DFT results

Compound, Symmetry, Case, Theory, Computed electronic band gap [eV], observed
RbCsCd2As2, P-3m1, -, TASK, 0.8, -
tetragonal ZnSc₆GeN₈, P4̄2m, -, GW (G₀W₀@HSE06), 3.1, -
HfTi3CN2, Imm2, -, DFT-HSE06, 0.0, -
hexagonal Ga₂CuAuO₄, P6̄m2, 16 GPa, LMBJ, 1.3, -
MgPb2SnSe4, P2/m, -, LC-ωPBE, 3.8, -
tetragonal MgLuNO, P4/mmm, +1% isotropic strain within the (110) plane, DFT-HSE06, 2.1, -
A15 IrTi₃, Pm3̄n, +2.4% isotropic strain within the (001) plane, DFT-r2SCAN, 0.0, "unstrained IrTi3 (A15, Pm-3n): band gap = 0 eV (a metal, no gap)"
tetragonal SrC₂, P4₂/mnm, -, B1WC, 3.2, -
trigonal ordered ZnS₀.₅Se₀.₅, P3m1, 4 GPa, GLLB-SC, 2.9, -
cubic WScBaNaO₆, F4̄3m, -, DD-PBE0, 3.9, -
monoclinic Cs₂H₂STe, Pm, -, evGW0@r2SCAN, 5.2, -
frankdicksonite (BaF₂), -, -, GLLB-SC, 12.7, "band gap = 10.6 eV (probably a direct gap, at 298 K, by two-photon absorption)"
tetragonal CaNaP, P4/nmm, -, DFT (LDA), 1.4, -
rhombohedral BiK₂CsF₆, R3, 1.5 GPa, DFT-HSE06, 6.2, -
orthorhombic PbLu, Cmcm, -, HISS, 0.0, -
cubic CaSrBaSeO₆, F4̄3m, -, DFT-HSE06, 4.6, -